DFT-r2SCAN run on AlRh2Ta (#123) finished: density = 11.90 g/cm³, mean distance to the nearest neighbour = 2.626 Å, lattice constant a = 2.885 Å, lattice constant c = 6.936 Å, mean distance from the Rh site to its 13 nearest neighbours = 2.778 Å
DFT (LDA) run on AlFe (#74) finished: net moment = 0.99 μB/atom
DFT-r2SCAN run on Pd3Ge2 (P-3m1) finished: resistivity times mean free path, ρλ (along c) = 9.097 10⁻¹⁶ Ω m²
DFT-r2SCAN run on Si3CSn2 (#44), -1.5% biaxial strain in the (100) plane finished: lattice constant a = 3.844 Å, lattice constant b = 3.855 Å, lattice constant c = 16.40 Å, density = 4.560 g/cm³, mean distance to the nearest neighbour = 2.302 Å, shortest distance from C to its first shell of neighbours = 2.113 Å
DFT-HSE06 run on rock-salt ZnTe (#225) (remark: without LO-TO splitting) finished: top optical phonon = 38 cm-1; vs experiment: ZnTe (zinc blende, F-43m): highest zone-centre phonon 177 cm⁻¹ (single crystal, 300 K, off-resonance Raman)
DFT-r2SCAN run on SnAlLa2 (#38) finished: density = 5.650 g/cm³, mean distance to the nearest neighbour = 3.073 Å, lattice constant a = 4.373 Å, lattice constant b = 4.775 Å, lattice constant c = 11.92 Å, mean distance from the Sn site to its 2 nearest neighbours = 2.814 Å
TASK run on HgMgSe2 (#123) finished: density of states within about 0.4 eV of the Fermi level = 0.202 states/eV per atom
DFT-HSE06 run on Pb2Cd2S3Te (Cm) finished: calculated smallest direct gap = 1.720 eV
HSE06+D3(BJ) run on 1T-HfS2 (#164), +1% uniaxial strain along [1-100] finished: calculated band gap = 1.84 eV; vs experiment: unstrained HfS2 (P-3m1): band gap 2.02 eV (300 K, transmittance and thermoreflectance)
PET-OMat-S (machine-learned potential) run on EuSi2 (#139) finished: energy of formation = -0.05 eV/atom
DFT-r2SCAN run on Cu2SiTe3 (Cmc21) finished: volume = 26.0 Å³/atom
SevenNet-0 (machine-learned potential) run on CuMgKS2 (#13) finished: bulk modulus = 23 GPa
WC run on HgSr2O3 (#166), on the lattice of Ba2HgO3 finished: calculated smallest direct gap = 1.872 eV
rMS-RPBEl run on NdCu2Ge2 (I4/mmm) finished: volume = 17.4 Å³/atom
DFT-PBEsol run on IrCsS2 (#164) finished: lowest optical phonon at the zone centre (negative if imaginary) = 56.18 cm⁻¹, mean electronic relative permittivity = 9.431, long-wavelength refractive index (mean over directions) = 3.071
DFT-HSE06 run on La2AsTe (#166), +1% biaxial strain in the (11-20) plane, other dimensions held finished: lowest optical phonon at the zone centre (negative if imaginary) = 94.08 cm⁻¹
SOGGA run on Cu4CaAs2 (#166) finished: volume = 15.3 Å³/atom
SevenNet-0 (machine-learned potential) run on InHgZrHf (#139), at 15 GPa finished: lowest optical phonon at the zone centre (negative if imaginary) = 85.15 cm⁻¹
DFT-PBEsol run on InZn6Y2 (#164) finished: calculated band gap = 0.00 eV
DFT-PBEsol run on Pt3BaP (#99) finished: volume = 18.8 Å³/atom
DFT-HSE06 run on Ga4N3As (#156) finished: volume = 13.8 Å³/atom
DFT-r2SCAN run on AgLi2NaI4 (#121), -3% uniaxial strain along [110] finished: static permittivity = 5.0
AM05 run on WVZr4N6 (#12) (remark: not the ground state) finished: calculated band gap = 0.00 eV
mBEEF run on MoBr3 (R-3c) (remark: not the ground state) finished: net moment = 0.75 μB/atom